{"compound": "delafossite CuRhO2", "system": "+1.6% strain along the [1-100] axis, no transverse cell relaxation", "method": "DFT-r2SCAN", "calculated bandgap energy [eV]": 0.94, "lab value": "unstrained CuRhO2 (3-layer polytype, R-3m): band gap 1.9 eV (powder, absorption edge in diffuse reflectance)"}
{"compound": "cubic gallium phosphide", "system": "biaxially strained by +2.4% in the (001) plane, cell otherwise fixed", "method": "HSE06@PBE", "calculated bandgap energy [eV]": 1.92, "lab value": "GaP (F-43m): band gap 2.25 eV (p-type)"}
{"compound": "CaCu5-type LaCo5", "space_group": "P6/mmm", "system": "-0.75% biaxial strain in the (0001) plane", "method": "DFT-PBE", "calculated bandgap energy [eV]": 0.00}
{"compound": "CsReN2F2", "space_group": "C2/c", "method": "DFT-r2SCAN", "calculated bandgap energy [eV]": 1.26}
{"compound": "fcc iridium", "space_group": "No. 225", "system": "at 8 GPa", "method": "DFT-r2SCAN", "calculated bandgap energy [eV]": 0.00, "lab value": "Ir (Fm-3m) at ambient pressure: band gap 0 eV (a metal, no gap)"}
{"compound": "In2AsP", "space_group": "No. 115", "method": "DFT-HSE06", "calculated bandgap energy [eV]": 0.65}
{"compound": "MnMgCl2Br2", "space_group": "No. 12", "method": "r2SCAN0", "calculated bandgap energy [eV]": 5.64}
{"compound": "Ta4Ti2N3", "space_group": "C2/m", "method": "DFT (LDA)", "calculated bandgap energy [eV]": 0.00}
{"compound": "Ag3Cl2Br", "space_group": "No. 71", "method": "DFT-PBE", "calculated bandgap energy [eV]": 0.80}
{"compound": "Fe2BiAsO6", "space_group": "No. 146", "system": "ferromagnetic", "method": "DFT-PBEsol", "calculated bandgap energy [eV]": 0.00}
{"compound": "TaZr3C2Ge2", "space_group": "Cmm2", "method": "DFT-PBE", "calculated bandgap energy [eV]": 0.00}
{"compound": "Li2RhGa", "space_group": "F-43m", "system": "+3% biaxial strain in the (001) plane", "method": "DFT-PBEsol", "calculated bandgap energy [eV]": 0.00}
{"compound": "Ta4O5S5", "space_group": "No. 2", "method": "DFT-r2SCAN", "calculated bandgap energy [eV]": 0.00}
{"compound": "Mn2Co2N", "space_group": "No. 123", "system": "under biaxial strain of +1% in the (110) plane", "method": "DFT-r2SCAN", "calculated bandgap energy [eV]": 0.00}
{"compound": "ilmenite-type ZnSiO3", "space_group": "R-3", "method": "PBE0", "calculated bandgap energy [eV]": 6.28}
{"compound": "GaAl6P7", "space_group": "No. 119", "method": "DFT-PBEsol", "calculated bandgap energy [eV]": 1.43}